As2 Ca1 [P2_1/m] by hybrid DFT (HSE06) → average volume per atom 23 Å³ per atom
Ga3 In1 P4 [P3m1] by DFT (r2SCAN) → average volume per atom 22 Å³ per atom
Ag1 Ga5 Te8 [P-42m] by DFT (r2SCAN) → average volume per atom 31 Å³ per atom
Pb3 Si3 Sn2 [Cmm2] by DFT (r2SCAN) → average volume per atom 31 Å³ per atom
Cs1 O3 [P2_1] by r²SCAN+rVV10 → average volume per atom 19 Å³ per atom
Sr2WAlO6 [Fm-3m] by WC → average volume per atom 12 Å³ per atom
Hg4Se2STe [Pm] by PBE0 → average volume per atom 30 Å³ per atom
Cu2 Ge1 S2 Se1 [Imm2], under biaxial strain of +0.5% in the (001) plane by DFT-PBEsol → average volume per atom 19 Å³ per atom
Ca2 N2 Ru1 [I4/mmm] by DFT (r2SCAN) → average volume per atom 16 Å³ per atom
In2 Ni1 Sc2 [Fmmm] by DFT-PBEsol → average volume per atom 20 Å³ per atom
Pd1 Pt1 Sr2 [R3m] by DFT (r2SCAN) → average volume per atom 34 Å³ per atom
Br4 Ga1 Hg1 [P-1], at a pressure of 1.5 GPa by r²SCAN+D3(BJ) → average volume per atom 29 Å³ per atom
Ag1 Cu1 O1 [Cmcm] by HSEsol → average volume per atom 14 Å³ per atom
C1 Li1 Sc1 [F-43m], uniaxial strain ∥ [111]: +2% by SCAN → average volume per atom 13 Å³ per atom
Zr2CN4 [P-3m1] by vdW-DF → average volume per atom 13 Å³ per atom
cinnabar-type HgO by HSE06+D3 → average volume per atom 17 Å³ per atom; vs observed: HgO (Imm2): volume = 16.13 Å³/atom (diffraction)
Nb [Im-3m], under biaxial strain of +2% in the (001) plane by EAM (force field) → average volume per atom 18 Å³ per atom; vs observed: unstrained Nb (Im-3m): volume = 18.56 Å³/atom (diffraction)
Ba1 Cu2 Mg1 Si2 [P-3m1] by DFT (r2SCAN) → average volume per atom 20 Å³ per atom
VMo3 [Fm-3m] by DFT-PBEsol → average volume per atom 15 Å³ per atom
SrPtP [P63/mmc] by TPSS → average volume per atom 22 Å³ per atom
tetragonal WO3 [P4/ncc], uniaxial strain ∥ [110]: -3% by hybrid DFT (HSE06) → average volume per atom 13 Å³ per atom; vs observed: unstrained WO3 (P4/ncc): volume = 13.74 Å³/atom (diffraction)
BaSe [R3m] by DFT (r2SCAN) → average volume per atom 37 Å³ per atom; vs observed: BaSe (Fm-3m): volume = 35.94 Å³/atom (diffraction)
Ge2 Mg1 Pt1 Sr1 [I-4m2], under biaxial strain of +0.75% in the (001) plane by hybrid DFT (HSE06) → average volume per atom 21 Å³ per atom
CSi2 [I41/amd] by DFT-PBEsol → average volume per atom 13 Å³ per atom